Computed values

| Compound | Space group | Method | Remark | Result | observed |
|---|---|---|---|---|---|
| Ca4Fe3TaO12 | No. 2 | r2SCAN+U | - | largest local moment 3.94 μ_B; volume magnetization μ_0M 0.67 T; FM stabilisation energy against the most favourable competing order 6 meV per magnetic atom | - |
| K3Os4O12 | P4/mmm | DFT (r2SCAN) | - | largest local moment 0.89 μ_B; volume magnetization μ_0M 0.00 T; modulus of the electron spin polarization P(E_F) 0.0 %; FM stabilisation energy against the most favourable competing order -90 meV per magnetic atom | - |
| Eu2IrPd | No. 225 | DFT (r2SCAN) | - | largest local moment 6.62 μ_B; volume magnetization μ_0M 1.75 T; modulus of the electron spin polarization P(E_F) 82 %; FM stabilisation energy against the most favourable competing order 8 meV per magnetic atom | - |
| PrScSi | No. 139 | DFT-PBE | 4f moments left out | largest local moment 0.19 μ_B; volume magnetization μ_0M 0.11 T; modulus of the electron spin polarization P(E_F) 17 %; FM stabilisation energy against the most favourable competing order 1.9 meV per magnetic atom | - |
| bismuth manganite | No. 14 | r2SCAN+U | - | largest local moment 3.99 μ_B; volume magnetization μ_0M 0.77 T; FM stabilisation energy against the most favourable competing order 60 meV per magnetic atom | BiMnO3 (monoclinic distorted perovskite, C2/c): saturation moment per atom 0.784 μB (magnetization); BiMnO3 (monoclinic perovskite, C2): ordered moment 3.2 μB (for Mn, 20 K, neutron powder diffraction) |
| Eu3Ga2F8 | No. 139 | r2SCAN+rVV10 | the magnetic order is undecided | largest local moment 6.57 μ_B; volume magnetization μ_0M 1.13 T; modulus of the electron spin polarization P(E_F) 95 %; FM stabilisation energy against the most favourable competing order 0.0 meV per magnetic atom | - |
| Cs2NiCl4 | No. 139 | DFT-PBE | - | largest local moment 1.35 μ_B; volume magnetization μ_0M 0.00 T; FM stabilisation energy against the most favourable competing order -224 meV per magnetic atom | - |
| GdYI6 | No. 148 | r2SCAN+rVV10 | - | largest local moment 7.01 μ_B; volume magnetization μ_0M 0.25 T; FM stabilisation energy against the most favourable competing order 0.0 meV per magnetic atom | - |
| Mn6FeRu | R-3m | DFT (r2SCAN) | - | largest local moment 3.55 μ_B; volume magnetization μ_0M 1.00 T; modulus of the electron spin polarization P(E_F) 4 % | - |
| RbCuFeF7 | No. 99 | DFT (r2SCAN) | - | largest local moment 3.88 μ_B; volume magnetization μ_0M 0.00 T; FM stabilisation energy against the most favourable competing order -213 meV per magnetic atom | - |
| Li2Mn2(SO4)3 | Fmm2 | DFT (r2SCAN) | - | largest local moment 4.18 μ_B; volume magnetization μ_0M 0.00 T; FM stabilisation energy against the most favourable competing order -7 meV per magnetic atom | - |
| Sr3Co2O6 | No. 71 | DFT (r2SCAN) | - | largest local moment 2.62 μ_B; volume magnetization μ_0M 0.00 T; FM stabilisation energy against the most favourable competing order -166 meV per magnetic atom | Sr3Co2O6 (R-3c): saturation moment per atom 0.4091 μB (powder, in a saturating field, SQUID magnetometry) |
| HfCo5 | No. 216 | DFT (r2SCAN) | - | largest local moment 1.92 μ_B; volume magnetization μ_0M 1.21 T; modulus of the electron spin polarization P(E_F) 53 %; FM stabilisation energy against the most favourable competing order 114 meV per magnetic atom | - |
| Na2AgMnCl6 | No. 14 | r2SCAN+U | - | largest local moment 4.18 μ_B; volume magnetization μ_0M 0.21 T; modulus of the electron spin polarization P(E_F) 100 %; FM stabilisation energy against the most favourable competing order 51 meV per magnetic atom | - |
| cobalt oxyfluoride | No. 84 | r2SCAN+U | - | largest local moment 2.83 μ_B; volume magnetization μ_0M 0.00 T; FM stabilisation energy against the most favourable competing order -252.7 meV per magnetic atom | - |
| Y7Fe14Co8 | No. 225 | DFT (r2SCAN) | - | largest local moment 2.92 μ_B; volume magnetization μ_0M 1.19 T; modulus of the electron spin polarization P(E_F) 47 %; FM stabilisation energy against the most favourable competing order 204.6 meV per magnetic atom | - |